Computed values

| crystal | space group | system | theory | remark | result | measured |
|---|---|---|---|---|---|---|
| PdCoO2 delafossite | - | - | PBEsol | - | ρ(300 K) 4.5 micro-ohm cm | resistivity 3.65 μΩ cm (in the basal plane, 300 K, four top contacts) |
| L12 CrPt3 | - | biaxial ε∥ = +2.25%, (110) plane | v2-sregTM | - | magnetic moment 0.70 μ_B/atom | unstrained CrPt3 (Cu3Au type, Pm-3m): saturation moment per atom 0.545 μB (0 K, ordered state) |
| rhombohedral ordered Cd0.2Mg0.8S0.4Se0.6 | R3m | - | r2SCAN | without LO-TO splitting | highest optical phonon frequency at Γ 388 cm^-1 | - |
| monoclinic Pt5Ga intermetallic | C2/m | - | PBEsol | without LO-TO splitting | highest optical phonon frequency at Γ 202 cm^-1 | - |